{"formula": "β-gallium selenide", "sg": "P6_3/mmc", "case": "atomically thin sheet, N = 2 layers", "xc": "rev-vdW-DF2", "ionization energy [eV]": 5.7, "experiment": "GaSe (P-6m2): ionisation energy = 5.4 eV (ultraviolet photoemission in ultrahigh vacuum)"}
{"formula": "In3PAsSb(0 1 0) surface", "sg": "Imm2", "case": "t_film = 8.9 Å", "xc": "HSE", "ionization energy [eV]": 5.1}
{"formula": "Al5GaSe6", "case": "atomically thin sheet", "xc": "r²SCAN", "remark": "doubtful", "ionization energy [eV]": 5.9}
{"formula": "In2GaSb3(11-20) surface", "sg": "P3m1", "case": "t_film = 4.5 Å", "xc": "RPBE+D3", "ionization energy [eV]": 4.5}
{"formula": "ordered BiSbSe1.5Te1.5", "case": "neutral vacant Se site (next to 3 Bi and 3 Sb) in a sheet, 20-site supercell", "xc": "GGA-PBE", "ionization energy [eV]": 5.1}
{"formula": "cuprite cuprous oxide(1 1 1) surface", "case": "t_film = 9.9 Å", "xc": "GGA-PBE", "ionization energy [eV]": 4.9, "experiment": "ionisation energy = 5.78 eV ((111) face, 90 K, 6 eV laser photoemission)"}
{"formula": "ordered Cd0.5Zn0.5S0.5Se0.5(11-20) surface", "sg": "R3m", "case": "t_film = 8.0 Å", "xc": "r²SCAN", "ionization energy [eV]": 6.1}
{"formula": "WSeTe", "sg": "Pm", "case": "atomically thin sheet, N = 2 layers", "xc": "r²SCAN+D3(BJ)", "ionization energy [eV]": 4.9}
{"formula": "zirconia(1 0 0) surface", "sg": "P4_2/nmc", "case": "t_film = 9.0 Å", "xc": "GGA-PBEsol", "ionization energy [eV]": 5.1}
{"formula": "BiScSeTe2", "case": "neutral Se-on-Te antisite (next to 2 Bi and 1 Sc) in a sheet, 20-atom cell", "xc": "GGA-PBE", "remark": "doubtful", "ionization energy [eV]": 5.4}
{"formula": "YSc2InN4(1 0 0) surface", "sg": "I-4m2", "case": "t_film = 6.9 Å", "xc": "GGA-PBE", "ionization energy [eV]": 3.7}
{"formula": "CdZn2S3(1 0 0) surface", "sg": "I-4m2", "case": "t_film = 5.9 Å", "xc": "GGA-PBE", "ionization energy [eV]": 5.9}
{"formula": "ordered ZnSe0.2Te0.8(1 0 0) surface", "sg": "I-4", "case": "t_film = 4.7 Å", "xc": "GGA-PBEsol", "ionization energy [eV]": 5.5}
{"formula": "MgZn4O5", "sg": "I-4", "case": "(100) surface, 14.4 Å film", "xc": "r²SCAN", "ionization energy [eV]": 6.2}
{"formula": "ordered Ba0.5Ca0.5F2(11-20) surface", "sg": "R-3m", "case": "t_film = 4.1 Å", "xc": "PW91", "ionization energy [eV]": 6.9}
{"formula": "ordered Hf0.5Ti0.5O2(1 0 0) surface", "sg": "I-4m2", "case": "t_film = 5.8 Å", "xc": "GGA-PBEsol", "remark": "doubtful: the cells may differ in a second way, such as a distortion that only some of them made, so their differences needn't come from the stated change", "ionization energy [eV]": 6.6}
{"formula": "ordered In0.5Ga0.5S0.5Se0.5", "sg": "P6_3mc", "case": "atomically thin sheet, 1 layer thick", "xc": "r²SCAN+D3(BJ)", "remark": "doubtful", "ionization energy [eV]": 6.1}
{"formula": "ordered Ga0.8Al0.2P0.2As0.8(1 0 0) surface", "sg": "Imm2", "case": "t_film = 6.0 Å", "xc": "r²SCAN", "ionization energy [eV]": 5.4}
{"formula": "α-SnO", "sg": "P4/nmm", "case": "sheet, 2 layers", "xc": "PBE+D3(BJ)", "ionization energy [eV]": 4.5, "experiment": "SnO (P4/nmm): ionisation energy = 4.65 eV (film, p-type, measured in air, photoelectron spectroscopy in air)"}
{"formula": "CdInAlO4", "sg": "R3m", "case": "(11-20) surface, 8.4 Å film", "xc": "HSE", "ionization energy [eV]": 6.8}
{"formula": "gallium(II) sulfide", "sg": "R3m", "case": "atomically thin sheet, N = 4 layers", "xc": "PBE+D3(BJ)", "remark": "doubtful", "ionization energy [eV]": 5.6, "experiment": "GaS (P63/mmc): ionisation energy = 6.5 eV"}
{"formula": "ordered Sc0.5Al0.5N(11-20) surface", "sg": "P3m1", "case": "t_film = 8.3 Å", "xc": "revPBE", "ionization energy [eV]": 4.1}
{"formula": "1T-Li2MnO2(0001) surface", "case": "t_film = 5.2 Å", "xc": "PW91", "ionization energy [eV]": 1.7}
{"formula": "lithium hexafluorostannate(10-10) surface", "sg": "P-31m", "case": "t_film = 8.7 Å", "xc": "r²SCAN+D3(BJ)", "ionization energy [eV]": 9.3}
{"formula": "ordered Si0.5Sn0.5(1 0 0) surface", "sg": "Pmm2", "case": "H-capped slab of thickness 10.7 Å", "xc": "HSE", "ionization energy [eV]": 4.9}
{"formula": "2H-tin disulfide", "sg": "P-3m1", "case": "atomically thin sheet, 1 layer thick", "xc": "LDA", "ionization energy [eV]": 6.9, "experiment": "SnS2 (P-3m1): ionisation energy = 6.44 eV (single crystal, 300 K, slight surface contamination, possible band bending, XPS)"}
{"formula": "In6Se3Te2S", "case": "atomically thin sheet", "xc": "HSE06@PBE", "remark": "doubtful", "ionization energy [eV]": 6.1}
{"formula": "monoclinic silver telluride(0 1 0) surface", "case": "t_film = 4.4 Å", "xc": "GGA-PBEsol", "ionization energy [eV]": 4.2}
{"formula": "InGaSe2", "sg": "P63mc", "case": "sheet, 2 layers", "xc": "LDA", "remark": "doubtful", "ionization energy [eV]": 5.6}
{"formula": "stishovite (silica)", "case": "(1 1 0) face, t_film = 8.8 Å", "xc": "HSE06@PBE", "ionization energy [eV]": 9.1, "experiment": "SiO2 (amorphous): ionisation energy = 9.4 eV"}
{"formula": "ordered BiBr0.5I2.5", "sg": "Cm", "case": "atomically thin sheet, N = 4 layers", "xc": "r²SCAN+rVV10", "remark": "doubtful", "ionization energy [eV]": 6.8}
{"formula": "aluminum monoxycarbide(11-20) surface", "sg": "P-6m2", "case": "t_film = 8.7 Å", "xc": "GGA-PBEsol", "ionization energy [eV]": 5.2}